barium tin titanium oxide (Ba2SnTiO6) [P4/mmm, tetragonal], (110) biaxial strain, ε = -1% by PBE (remark: doubtful) -> harmonic mean of the directional hole effective masses 1.143 m₀
alpha-quartz germania, (11-20)-plane biaxial strain: +1.5%, cell clamped out of plane by PBE0@PBE -> calculated minimum direct energy gap 5.838 eV; vs observed: unstrained GeO2 (hexagonal, quartz type, P3121): band gap = 6.6 eV
HfTiNb2N4 [P2/m], -1.5% biaxial strain in the (001) plane by r²SCAN -> length of lattice vector a 5.273 angstrom, unit cell dimension b 3.058 angstrom, c lattice constant 5.494 angstrom, mass per unit volume 9.267 g/cc, mean nearest-neighbour distance 2.159 angstrom, distance from hafnium to the closest atom in its first coordination shell 2.169 angstrom
YPbPS [P4/mmm] by PBE -> bulk elastic modulus 70 GPa
AlNbN2Br2 [Pm], +1% biaxial strain in the (100) plane by PBE+D3(BJ) -> longest center-to-vertex distance in the N coordination polyhedron 1.998 angstrom, relative change in the (100) interplanar spacing -0.432 %
trigonal Te [P3221], +1% uniaxial strain along [1-100] by PBEsol+D3(BJ) -> calculated band gap Eg 0.00 eV; vs observed: unstrained Te (P3121): band gap = 0.33 eV (298 K)
ilmenite-type manganese metastannate, uniaxial strain ∥ [1-100]: -0.75% by LDA -> maximum site-projected spin moment 4.721 Bohr magnetons
Pd-Ni compound PdNi2 [P-3m1, trigonal] by PET-OMat-S (machine-learned potential) -> lowest zone-center optical phonon frequency (negative if imaginary) 96.18 cm-1
BaMoO3 [C2/m], on the lattice of BaBiO3 by LAK (remark: doubtful) -> magnetization M 0.18 Bohr magnetons per atom
iron tin germanide (Fe4SnGe7) [Amm2, orthorhombic], (100) biaxial strain, ε = -2% by PBEsol -> longest center-to-vertex distance in the Sn coordination polyhedron 3.094 angstrom, relative change in the (100) interplanar spacing 1.277 %
In2SeS, sheet by revTPSS (remark: doubtful) -> E_vac − E_CBM 4.43 eV
hafnium titanium silicide (HfTiSi2) [P2_1/m, monoclinic] by SevenNet-l3i5 (machine-learned potential) -> heat of formation -0.79 eV atom⁻¹
L10 PtFe, P = 1.5 GPa by MEAM (force field) -> cell volume per atom 13.1 A^3/atom; vs observed: PtFe (P4/mmm) at ambient pressure: volume = 13.80 Å³/atom (diffraction)
cubic sodium niobium oxide by HSE06@PBE -> calculated band gap Eg 3.53 eV; vs observed: optical gap = 3.29 eV (cubic, powder, polymerised gel synthesis, UV-visible absorption)
Ge4STe3 [Pm, monoclinic] by SevenNet-l3i5 (machine-learned potential) -> heat of formation -0.11 eV atom⁻¹
NiCu2 [I4/mmm], -0.8% biaxial strain in the (001) plane by PET-MAD-S 1.6 (machine-learned potential) -> lowest zone-center optical phonon frequency (negative if imaginary) 154.4 cm-1